Calculated properties

PBEsol gives the RuIr(110) surface (P4/mmm) (slab thickness = 9.5 Å) a WF of 5.33 eV.

vdW-DF-cx predicts that Ga3As2Sb (Imm2) has a computed HOMO-LUMO energy gap ΔEHL of 0.110 eV.

SCAN predicts that Cr2Mo2FeCoB4 (P2/m) has a magnetization M of 0.68 μB/atom.

PBEsol gives cubic perovskite strontium ferrate(IV) (Pm-3m) a magnetization M of 0.67 μB/atom. As measured, it has a saturation moment per atom of 0.7 μB (in a saturating field, 4 K, pulsed-field magnetization along [111]).

PBE predicts that Ti3Ta3Ru4Cu2 (P-3m1) has a second-order elastic constant C33 of 324.8 GPa, a second-order elastic constant C44 of 55.97 GPa, a Poisson's ratio from the Hill-averaged bulk and shear moduli of 0.354, a longitudinal sound speed in the polycrystalline material of 5.184 km s⁻¹, a vt (polycrystal) of 2.464 km s⁻¹ and an elastic Debye temperature θD of 333.2 K.

PET-OMat-S (machine-learned potential) gives the Si2CGe(11-20) surface (P3m1) (slab thickness = 6.9 Å) a surface energy per unit area of 0.39 J m-2.

PET-OMat-S (machine-learned potential) predicts that the (100) surface of AlSb (Cmcm) (8.2 Å film) has a surface energy per unit area of 0.43 J m-2.

RPBE predicts that a sheet of α-PbO (P4/nmm) (2 layers) has an ionisation energy of 3.95 eV.